First-principles data

Crystal	Space group	System	Theory	Remark	Result	measured
La4PoTe3	Pm-3m	neutral La vacancy (next to 2 Po and 4 Te), 32-atom cell	v2-sregTM	-	density of states within about 0.4 eV of the Fermi energy 0.652 states/eV per atom	-
Nb<sub>2</sub>Te	P4/nmm, No. 129	Nb<sub>Te</sub><sup>0</sup>, tellurium-rich, 24 atoms/cell	HSE06+D3(BJ)	doubtful: it includes the strain energy of another functional's geometry	defect formation enthalpy ΔH<sub>f</sub> 3.60 eV	-
MnK<sub>2</sub>I<sub>5</sub>	I4mm, No. 107	V<sub>I</sub><sup>0</sup> (1-fold site), supercell size: 32 atoms	r2SCAN	-	computed widest gap in the density of states around E<sub>F</sub> 1.061 eV; computed energy gap between occupied and unoccupied states 0.000 eV	-
TaIr	Pmma	W substituting for Ir (site 1 of 2), 1 in 12	HISS	-	density of states within about 0.4 eV of the Fermi energy 0.522 states/eV per atom	-
Cs5CuBi2	R-3m	neutral Cs vacancy (14-fold site), 32-atom cell, from the pure elements	r2SCAN	-	defect formation enthalpy ΔH<sub>f</sub> 0.70 eV	-
MgZn4S3Te2	Cm	-	r2SCAN	-	lattice constant a 7.002 Å; b 4.043 Å; c 16.96 Å	-
CdCu<sub>2</sub>GeTe<sub>4</sub>	I-42m, No. 121	In<sub>Cd</sub>, 1 out of 5	PBEsol	doubtful	energy of substitution 0.25 eV	-
W<sub>8</sub>Ti(110) surface	I4/mmm, No. 139	13.4 Å slab	PBEsol	-	vacuum work function 4.88 eV	-
CsClF6	R-3	(11-20) surface, 11.8 Å film	PBEsol	-	valence band maximum below the vacuum level 7.93 eV	-
ZrNi	I4/mmm, No. 139	-	SevenNet-l3i5 (machine-learned potential)	-	volume 16.6 A^3/atom	ZrNi (Cmcm): volume = 16.65 Å³/atom (diffraction)
Ag<sub>9</sub>Ca<sub>2</sub>Sr	C2/m, No. 12	-	PBEsol	-	density of states within about 0.4 eV of the Fermi energy 0.424 states/eV per atom	-
Al<sub>3</sub>CoRu<sub>2</sub>	Fmmm, No. 69	Zn<sub>Al</sub> (next to 2 Co and 6 Ru), 1 out of 12	SCAN+rVV10	doubtful: it includes the strain energy of another functional's geometry	energy of substitution 2.02 eV	-
FeMnGe	Pmmn, No. 59	-	mBEEF	-	magnetic moment 1.82 Bohr magnetons per atom	-
FeSi4As4	P1	-	revTPSS	-	computed VBM–CBM gap 0.97 eV	-
In<sub>2</sub>CuNiPd	P3m1, No. 156	In<sub>Pd</sub><sup>0</sup>, supercell size: 30 atoms	PBEsol	-	density of states within about 0.4 eV of the Fermi energy 0.468 states/eV per atom	-
PdBa<sub>6</sub>N	R-3, No. 148	S<sub>N</sub>, 1 out of 4	r²SCAN+SOC	-	density of states within about 0.4 eV of the Fermi energy 0.959 states/eV per atom	-
LaCoGe2	Cmcm	(001) surface, 12.6 Å film	HISS	doubtful: it includes the strain energy of another functional's geometry	γ<sub>surf</sub> 1.31 J/m2	-
Ta<sub>2</sub>Zr	Fd-3m, No. 227	H<sub>i</sub><sup>0</sup>, supercell size: 24 atoms	PBEsol	-	density of states within about 0.4 eV of the Fermi energy 1.562 states/eV per atom	-
Ba2SnPbRh2Ge4	Amm2	-	BEEF-vdW	-	volume 24.4 A^3/atom	-
B82-Zr2Al	P63/mmc	-	PBEsol	-	volume 20.0 A^3/atom	-
Pt<sub>2</sub>Fe(001) surface	I4/mmm, No. 139	17.0 Å slab	MS-B86bl	-	computed VBM–CBM gap 0.00 eV	-
Hg<sub>5</sub>BeTe<sub>6</sub>(010) surface	Cm, No. 8	20.2 Å slab	HSE06	-	computed minimum vertical band gap 0.988 eV	-
Fe<sub>2</sub>Ti<sub>4</sub>As<sub>3</sub>	Amm2, No. 38	-	r2SCAN	-	density of states within about 0.4 eV of the Fermi energy 0.642 states/eV per atom; near-E<sub>F</sub> spin polarization -23.49 %; G<sub>H</sub> 80.81 GPa; VRH Young's modulus 204.9 GPa; highest spin moment of any atom 2.242 μB; Poisson's ratio from the Hill-averaged bulk and shear moduli 0.268	-
Ti<sub>2</sub>NAs(11-20) surface	R3m, No. 160	9.4 Å slab	HSE06	-	vacuum work function 4.23 eV	-
Ca2CoWO6	P21/c	neutral W vacancy, 40-atom cell	r2SCAN	-	average outward displacement of the defect's nearest neighbors 0.324 Å; maximum atomic displacement in the host lattice 0.386 Å	-
TiPd2	I4/mmm	Lu substituting for Pd, 1 in 18	r2SCAN	-	lattice constant a 3.252 Å; c 8.864 Å; doped-site bond distance d<sub>avg</sub>, averaged over the 14 nearest neighbours 2.956 Å; ΔV/V (per-atom volumes) 2.636 %	-
CdNaSbS<sub>3</sub>(110) surface	C2/c, No. 15	8.5 Å slab	PBEsol+D3(BJ)	-	CBM depth below vacuum 4.15 eV	-
magnesium molybdate	C2/c, No. 15	nanosheet, layer number N = 1	r²SCAN+D3(BJ)	-	computed VBM–CBM gap 3.70 eV	bulk MgMoO4 (C2/m): band gap = 4.97 eV (single crystal, optical absorption edge)
ordered Ba<sub>0.5</sub>Sr<sub>0.5</sub>Hg<sub>2</sub>	F-43m, No. 216	-	r2SCAN	-	density of states within about 0.4 eV of the Fermi energy 0.665 states/eV per atom	-
CaSr<sub>5</sub>As<sub>4</sub>P<sub>2</sub>	Amm2, No. 38	-	HSE06	-	computed VBM–CBM gap 0.72 eV	-
CuCo<sub>3</sub>(110) surface	P4/mmm, No. 123	3.5 Å slab	r2SCAN	-	vacuum work function 4.56 eV	-
ZnAu<sub>2</sub>Y<sub>3</sub>	-	slab model of the (110) surface, ~13 Å thick, outermost Au replaced by Ag	HSE06	-	vacuum work function 3.45 eV	-